Computed values

Compound; Symmetry; System; measured; Theory; Result
Li3UO4; I4/mmm; -; -; GGA-PBEsol; cell volume per atom 10.3 Å3/atom
rock-salt SrO; -; (110)-plane biaxial strain: +1.2%; unstrained SrO (Fm-3m): volume 14.99 Å³/atom (diffraction); rigid-ion Morse (force field); cell volume per atom 17.3 Å3/atom
PbMg₂S₃; P3̄m1; -; -; SCAN+rVV10; cell volume per atom 20.2 Å3/atom
RhCr₃; Pm3̄m; -; RhCr3 (A15, Pm-3n): band gap 0 eV (a metal, no gap); r²SCAN; calculated electronic band gap 0.00 eV
Pb₃RhLa; I4mm; -; -; HSE; cell volume per atom 27.3 Å3/atom
Cu₃TlS₂; P3̄m1; -; -; revTPSS; calculated electronic band gap 0.76 eV
MgSrBaB₂S₆; Cm; -; -; BLYP+D3(BJ); calculated smallest valence-to-conduction band gap at the same k-point 1.745 eV
B₅N₄P; Imm2; -; -; RPA@r2SCAN; E_f -0.80 eV per atom
RbHS; Cmcm; external pressure of 1.5 GPa; -; r²SCAN; static dielectric constant κ 5.3
MgTaRu2; Fm-3m; -; -; SG4; cell volume per atom 14.9 Å3/atom
VMgCaI₆; P312; (0001)-plane biaxial strain: +1%; -; HSE06+D3; "highest spin moment of any atom 2.680 μ_B; E_strained − E_unstrained 1.462 meV atom⁻¹; average in-plane normal stress (+ tensile, − compressive) 0.476 GPa"
Al₂GeS; I4̄2d; -; -; r2SCAN+rVV10; cell volume per atom 21.7 Å3/atom